First-principles data

r2SCAN+D3(BJ) predicts that a Hg-on-Al substitution (Hg_Al) (next to 1 As and 3 P) in monoclinic Al3In2P2As3 in Cm, #8 (1 in 15) has a substitution energy of 2.29 eV. DFT-HSE06 gives a (110) slab of orthorhombic HgCu2GeSe2Te2 in Fmm2, #42 (14.9 Å film) an ionization energy of 4.92 eV. DFT-r2SCAN gives a (10-10) slab of hexagonal Pt2Te in P63/mmc, #194 (13.5 Å film) a surface energy of 1.38 J/m2. DFT-PBEsol predicts that orthorhombic InCuAg4 in Amm2, #38 has a bulk modulus of 111 GPa. DFT-r2SCAN predicts that a Br-on-Te substitution (Br_Te) in orthorhombic AlAgSTe in I212121, #24 (1 in 8) has a calculated widest gap near the Fermi level of 1.108 eV and a calculated gap between filled and empty levels of 0.000 eV. PET-OMAD-S (machine-learned potential) gives rhombohedral Zn2Hg2MgTe5 in R3m, #160 a volume of 31.6 Å³/atom. DFT-PBEsol gives a (100) slab of tetragonal Sn2InMg7 in I4/mmm, #139 (7.2 Å film) a surface energy of 0.65 J/m2. DFT-r2SCAN predicts that VHfTaO6 in P42nm has an energy of formation of -3.20 eV/atom. DFT-PBEsol predicts that rhombohedral V7Ta6 in R-3m, #166 has a volume of 15.3 Å³/atom. DFT (LDA) predicts that a nanosheet of monoclinic SnSe in P21/m, #11 (2 layers) (remark: doubtful: the cells may differ in a second way, such as a distortion that only some of them made, so their differences needn't come from the stated change) has a calculated band gap of 0.58 eV. Experimentally, SnSe (alpha phase, Pnma) has a band gap of 1.4 eV (few layers, film, 6 layers, 4.2 K, scanning tunneling spectroscopy). DFT-PBEsol gives an In-on-Zn substitution (In_Zn) in tetragonal ZnRh9W2 in P4/mmm, #123 (1 in 4) a substitution energy of -0.17 eV. HISS gives S substituting for Se (site 1 of 7) in Cd5Zn2Se7 in Cm (1 in 21) a calculated widest gap near the Fermi level of 2.024 eV and a calculated gap between filled and empty levels of 2.024 eV. DFT-PBEsol predicts that a (10-10) film of Zr3Mn3Ge2Si (about 11 Å thick (on the ordered crystal's own axes), with Sn for the outermost Ge) has a density of states within about 0.2 eV of the Fermi level of 0.898 states/eV per atom, a spin polarisation near the Fermi level of -28.13 % and a largest spin moment on one atom of 2.462 μB. SCAN+rVV10 predicts that a Ru-on-Ga substitution (Ru_Ga) in alpha-GaCuO2 (25% Ru) has a net spin moment of the cell of 1 μB. DFT-r2SCAN gives an As-on-Bi substitution (As_Bi) in hexagonal BiAgBa in P-6m2, #187 (25% As) a density of states within about 0.4 eV of the Fermi level of 0.120 states/eV per atom. DFT-r2SCAN predicts that a Zn-on-Ir substitution (Zn_Ir) in pyrite IrO2 (1 in 16) has a density of states within about 0.4 eV of the Fermi level of 0.585 states/eV per atom. DFT-PBEsol predicts that Mn substituting for Fe in Zr3Fe in Cmcm (1 in 6) has a density of states within about 0.4 eV of the Fermi level of 1.241 states/eV per atom. DFT-PBEsol predicts that monoclinic TaCsCl6 in C2/m, #12 (remark: doubtful) has a hole mass (harmonic mean over directions) of 3.835 m_e. DFT-r2SCAN predicts that the (100) surface of TiSiO4 in P-421m (4.4 Å film) has a calculated band gap of 3.65 eV. optB88-vdW gives the neutral Rb self-interstitial (Rb_i) in monoclinic Rb2CN2 in C2/m, #12 (35-atom cell) a net spin moment of the cell of 1 μB and a largest spin moment on one atom of 0.261 μB. PBEsol+D3(BJ) gives orthorhombic Cs2As2P in Fmmm, #69 a mean electron mass of 0.50 m_e. rVV10 predicts that a nanosheet of monoclinic MnCaCl6 in C2, #5 (2 layers) has an electron affinity of 6.37 eV. DFT-PBEsol predicts that a (010) slab of orthorhombic ScY2N3 in Immm, #71 (4.8 Å film) has a surface energy of 1.08 J/m2. DFT-PBEsol predicts that tetragonal Zn7AuY2 in P-4m2, #115 has a density of states within about 0.4 eV of the Fermi level of 0.518 states/eV per atom.